{"compound": "Zr3Si3N8", "space_group": "R3", "method": "SevenNet-l3i5 (machine-learned potential)", "Voigt–Reuss–Hill shear modulus [GPa]": 71.69, "Young's modulus (Voigt–Reuss–Hill average) [GPa]": 186.2, "elastic stiffness coefficient c11 [GPa]": 248.4, "elastic stiffness coefficient c12 [GPa]": 103.2, "elastic stiffness coefficient c13 [GPa]": 87.79, "elastic stiffness coefficient c33 [GPa]": 339.4}
{"compound": "SnSi6C7", "space_group": "#160", "system": "uniaxial [0001] strain of +2.4%, laterally clamped", "method": "DFT (PBEsol)", "mean nearest-neighbor separation [Å]": 1.924, "smallest first-neighbour distance of silicon [Å]": 1.870, "maximum distance from Si to its first-shell neighbors [Å]": 1.930}
{"compound": "KYS2", "space_group": "#166", "system": "uniaxial [1-100] strain of +3%, laterally clamped", "lab value": "KYS2 (R-3m): band gap = 4.01 eV (doped, band edge in photoluminescence excitation)", "method": "HSE06@PBE", "computed VBM–CBM gap [eV]": 3.47}
{"compound": "NbTiN2", "space_group": "P3m1", "method": "r2SCAN meta-GGA", "computed VBM–CBM gap [eV]": 0.00}